Simulation summary

HfCrRuAl (110) surface (F4̄3m, cubic), 6.6 Å slab
functional: DFT-HSE06
work function: 4.28 eV

ZrMoS2Te2 (P3m1), neutral S vacancy (next to 3 Mo), 24-atom cell, from the pure elements
functional: DFT-HSE06
remark: doubtful: it includes the strain energy of another functional's geometry
formation energy: 3.33 eV

Pb₂SSe (I4₁/amd, tetragonal)
functional: PET-MAD-S 1.6 (machine-learned potential)
formation energy: -0.69 eV per atom

AgSbS₂ (100) surface (Pnma, orthorhombic), 9.3 Å slab
functional: DFT-HSE06
calculated smallest direct gap: 1.655 eV
lab value: bulk AgSbS2 (miargyrite, monoclinic, Cc): band gap 1.72 eV (powder, diffuse reflectance spectroscopy)

ZrTiCSe (P6̄m2, hexagonal), neutral N interstitial (Nᵢ), 32-atom supercell
functional: DFT-PBEsol
density of states within about 0.4 eV of the Fermi level: 0.297 states/eV per atom

BaSr₄Zn (P4/mmm, tetragonal)
functional: DFT-PBEsol
density of states within about 0.4 eV of the Fermi level: 1.225 states/eV per atom

NbWMo (110) surface (C2/m, monoclinic), 7.8 Å slab
functional: DFT-HSE06
remark: doubtful: it includes the strain energy of another functional's geometry
surface energy: 3.49 J/m²

Y₄BiAs₂Se (P2/m, monoclinic), neutral antisite Y on the Bi sublattice (YBi), 32-atom supercell, referenced to the pure elements
functional: DFT-HSE06
remark: doubtful: it includes the strain energy of another functional's geometry
formation energy: 6.50 eV

La2CoAg (P21/m), (110) surface, 10.3 Å film
functional: mBEEF
work function: 2.86 eV

Fr₂AgAuCl₆ (I4/mmm, tetragonal)
functional: DFT-PBEsol
volume: 29.1 Å³ per atom

Si₅C₃ (I4̄2m, tetragonal)
functional: DFT-HSE06
calculated widest gap near the Fermi level: 0.914 eV
calculated gap between filled and empty levels: 0.914 eV

Pd₃AuP₈ (R3̄, rhombohedral), neutral O interstitial (Oᵢ), 24-atom supercell
functional: DFT-HSE06
density of states within about 0.4 eV of the Fermi level: 0.264 states/eV per atom

face-centered cubic Co, substitutional Hf (HfCo), 1 out of 27
functional: MS0
remark: doubtful: it includes the strain energy of another functional's geometry
substitution energy: -0.39 eV

TaW₂MoS₈ (Cm, monoclinic)
functional: HSE06+D3(BJ)
density of states within about 0.4 eV of the Fermi level: 0.182 states/eV per atom

ZnMoN₂ (112̄0) surface (P6₃/mmc, hexagonal), 4.3 Å slab
functional: DFT-HSE06
calculated smallest direct gap: 0.957 eV

In₃PAsSb (Pm, monoclinic), As-site Te (TeAs) (site 1 of 2), 1 out of 4
functional: TM
calculated gap between filled and empty levels: 0.000 eV

CoCu₈ (001) surface (I4/mmm, tetragonal), 3.6 Å slab
functional: DFT-HSE06
calculated band gap: 0.00 eV

TiS (I41md), (110) surface, 11.3 Å film
functional: WC
electron affinity: 2.98 eV

NaHCN₂ (Pbcm, orthorhombic), neutral antisite N on the C sublattice (NC), 40-atom supercell, referenced to the pure elements
functional: DFT (LDA)
remark: doubtful: it includes the strain energy of another functional's geometry
formation energy: 1.77 eV

Cd2Zn3Te5 (Cm), neutral H interstitial, 30-atom cell
functional: DFT-r2SCAN
net spin moment of the cell: 1 μB

Pb4GeTe5 (I4), (100) surface, 15.0 Å film
functional: DFT (LDA)
electron affinity: 4.03 eV

GaAl₆P₄As₃ (R3m, rhombohedral), neutral missing As atom (VAs) (site 1 of 3), 42-atom supercell
functional: PBEsol+D3(BJ)
remark: doubtful: the moment doesn't fit the electron count, so bands are partly filled on this k-mesh
calculated widest gap near the Fermi level: 0.646 eV
calculated gap between filled and empty levels: 0.000 eV

Ir₈Cu (110) surface (I4/mmm, tetragonal), 11.4 Å slab
functional: HSEsol
density of states within about 0.2 eV of the Fermi level: 0.910 states/eV per atom

Ta₂AuAl (110) surface (P4mm, tetragonal), 10.1 Å slab
functional: r²SCAN+SOC
density of states within about 0.2 eV of the Fermi level: 0.582 states/eV per atom